Compound	Symmetry	System	Functional	Remark	Result	measured
Ba₂TiSnO₆	P4/mmm, #123	-0.75% biaxial strain in the (110) plane	PBEsol	-	strain energy per atom 1.809 meV/atom; average in-plane normal stress (+ tensile, − compressive) -2.673 GPa	-
CuScO₂	R3m, #160	-	PBE	-	calculated band gap Eg 0.00 eV	CuScO2 (phase not stated): optical gap = 3.3 eV
hexagonal NiSe	-	+2% biaxial strain in the (0001) plane	PBE	-	electronic density of states near the Fermi level (within about 0.2 eV) 0.768 states/eV per atom; strain energy per atom 7.334 meV/atom; average in-plane normal stress (+ tensile, − compressive) 3.718 GPa	-
Ir3MnN	Pm-3m	on the lattice of Ir3CdN	MS2	-	electronic density of states near the Fermi level (within about 0.2 eV) 0.896 states/eV per atom; spin polarization near the Fermi level -3.58 %; maximum local spin moment 4.205 μ_B	-
ordered Sn₀.₂₅Ge₀.₂₅Si₀.₅O₂	Cmmm, #65	+1.6% biaxial strain in the (001) plane	PBE	-	lattice parameter a 6.317 Å; unit-cell parameter b 6.472 Å; c-axis lattice parameter 5.743 Å; crystallographic density Dx 5.311 g/cc; average nearest-neighbor distance 1.861 Å; minimum distance from Sn to its nearest neighbors 2.011 Å	-
Au₃AsS₃	R3c, #161	-	PBEsol	-	effective mass of electrons 0.30 m₀	-
alpha-quartz SiO₂	-	-1.5% biaxial strain in the (0001) plane, other dimensions held	PBE	-	strain energy per atom 2.077 meV/atom; average in-plane normal stress (+ tensile, − compressive) -1.203 GPa	-
HfTaCrN3	Imm2	-	PBEsol	-	electronic density of states near the Fermi level (within about 0.2 eV) 0.397 states/eV per atom; spin polarization near the Fermi level -4.49 %; maximum local spin moment 2.079 μ_B	-
PdNiGe₂	Pmn2₁, #31	+1.5% biaxial strain in the (001) plane	SevenNet-l3i5 (machine-learned potential)	-	strain energy per atom 2.399 meV/atom; average in-plane normal stress (+ tensile, − compressive) 1.694 GPa	-
KLaZr₂Se₆	P4/mmm, #123	at 1.5 GPa	HSE06	doubtful: the step to a band edge, which was taken from another method's bands, may not hold here	calculated direct band gap 0.842 eV	-
stannite-type Cu₂FeGeSe₄	-	-	r2SCAN+rVV10	-	magnetic moment per atom 0.00 Bohr magnetons per atom	-
Na2VAlO4	C2/m	spins alternating (110) planes	PBE	-	mean atomic volume 10.2 Å³ per atom	-
ScAlO₃	C2/m, #12	on the lattice of GaAlO3	PBE	-	average nearest-neighbor distance 1.888 Å; ⟨d⟩ from the Sc site to its 4 NNs 1.949 Å	-
Ir	-	at 8 GPa	MEAM (force field)	-	mean atomic volume 13.9 Å³ per atom	Ir (Fm-3m) at ambient pressure: volume = 14.15 Å³/atom (diffraction)
ordered Si₀.₅Ge₂.₅N₄	Pm, #6	-1.5% biaxial strain in the (001) plane	PBEsol	-	strain energy per atom 6.468 meV/atom; average in-plane normal stress (+ tensile, − compressive) -5.669 GPa	-
Si4GeCSn2	Pm	-	PBEsol	-	lattice parameter a 6.727 Å; unit-cell parameter b 3.874 Å; c-axis lattice parameter 6.775 Å; crystallographic density Dx 4.331 g/cc; average nearest-neighbor distance 2.203 Å; conventional-cell β 109.4 °	-
Tl₃ScF₆	Fm3̄m, #225	-	PBE	-	mean atomic volume 20.5 Å³ per atom	-
M'-type YTaO₄	-	-	HSE06@PBE	-	calculated direct band gap 6.333 eV	YTaO4 (C2/c): band gap = 5.0 eV (transmittance)
Y3Sc2InN6	P3m1	-1% biaxial strain in the (0001) plane	PBE	-	calculated band gap Eg 0.45 eV	-
BaMg₂FeCu₈	P6₃/mmc, #194	-	PBE	-	magnetic moment per atom 0.00 Bohr magnetons per atom	-
ZrTiVN	P6̄m2, #187	-	WC	-	electronic density of states near the Fermi level (within about 0.2 eV) 1.142 states/eV per atom	-
Ni₃Sb	P6₃/mmc, #194	+1.5% biaxial strain in the (0001) plane	r2SCAN	-	lowest zone-centre optic mode frequency (negative when imaginary) 91.90 cm^-1	-
WHfTe₄	P3m1, #156	-	PBE	-	electronic density of states near the Fermi level (within about 0.2 eV) 0.311 states/eV per atom	-
Ti₂ZrNbSi₄	Pm, #6	-	PET-OMat-S (machine-learned potential)	-	mean atomic volume 15.8 Å³ per atom	-
D022 TaAl3	I4/mmm	-	PBEsol	-	mean atomic volume 15.6 Å³ per atom	volume = 15.75 Å³/atom (293 K, diffraction)
CaBGeN	P4/nmm, #129	-	PBEsol	-	electronic density of states near the Fermi level (within about 0.2 eV) 0.147 states/eV per atom	-
VNbTe₄	-	freestanding sheet	LDA	-	vacuum work function 5.22 eV	-
h-ScN	P63/mmc	started as P63/mmc	PBEsol	-	E_form -1.94 eV atom⁻¹	ScN (Fm-3m): formation enthalpy = -285 kJ/mol (298 K)
HfSnO₄	P4̄m2, #115	-	WC	-	calculated band gap Eg 1.87 eV	-
Ga3N2P	P3m1	-3% biaxial strain in the (0001) plane	PBEsol	-	lattice parameter a 3.285 Å; c-axis lattice parameter 17.15 Å; crystallographic density Dx 5.558 g/cc; average nearest-neighbor distance 2.022 Å; minimum distance from N to its nearest neighbors 1.939 Å; largest N–ligand distance in the first coordination shell 1.991 Å	-
MgCdPbGeO₆	R3, #146	-	r2SCAN	-	effective mass of electrons 0.23 m₀	-
C14 HfFe2	P63/mmc	+1.5% uniaxial strain along [0001]	PBE	-	magnetic moment per atom 1.02 Bohr magnetons per atom	unstrained HfFe2 (MgCu2 type, Fd-3m): saturation moment per atom = 0.973 μB